Computed values

| compound | symmetry | system | method | remark | result | experimental value |
|---|---|---|---|---|---|---|
| cubic mercury difluoride(331) surface | - | - | DFT-r2SCAN | - | γ_surf 0.46 J/m^2 | - |
| GeMoSe5 | P1 | spin-restricted | r2SCAN+rVV10 | - | density ρ 5.02 g/cc; E_coh per atom 3.80 eV/atom | - |
| CuF8Mo2 | P2/m | - | r2SCAN+U | - | E_form -2.46 eV/atom | - |
| Cu2Mn3O8Zn | P4332 | - | DFT-HSE06 | - | computed minimum direct band gap 1.01 eV | - |
| GeO6RuTi | P21/c | - | DFT-r2SCAN | - | mean atomic volume 10.0 Å³ per atom | - |
| Mn5Si3-type Si3Zr5 | - | - | DFT-r2SCAN | - | density ρ 5.82 g/cc; E_compound − E_competing phases 22 meV/atom; Fermi-level density of states 0.37 per eV per atom | density 5.9 g/cm³ |
| Bi3HfIr4O14 | R-3m | - | DFT-r2SCAN | the magnetic order is undecided | magnetic moment per atom 0.02 μB/atom | - |
| Al2HfNd | P-3m1 | - | DFT-r2SCAN | - | mean atomic volume 21.8 Å³ per atom | - |
| MgSe3Ti2 | P63/mmc | - | DFT-r2SCAN | - | mean atomic volume 19.5 Å³ per atom | - |
| C3Cr6GaLiMg | Ama2 | double counting: fixed, bands: pbesol, kelvin: 600 | PBEsol+DMFT at 600 K with a fixed double counting, paramagnetic | - | DMFT bandgap Eg in the PM phase 0.0 eV; mass renormalisation factor within DMFT 1.67; γ_DMFT per f.u. 65.7 mJ/(mol K²); DMFT long-time local moment along one axis in the paramagnetic state, maximum over sites 0.83 μ_B; largest unscreened (instantaneous) local moment along one axis within DMFT 2.21 μ_B | - |
| Ga2MnO2Ru3Zr6 | Imm2 | - | DFT-r2SCAN | - | E_form -1.25 eV/atom | - |
| iron(III) vanadate (FeVO4) | Pc | - | r2SCAN+U | - | maximum on-site magnetic moment 3.80 μ_B; saturation magnetization 0.00 T; magnetic energy difference ΔE = E_other − EFM (lowest-energy other order) -221 meV per magnetic atom | FeVO4 (P-1): ordered moment 4.51 μB (for Fe, the largest of three sites, along the ellipse's major axis, at 2 K, by neutron diffraction) |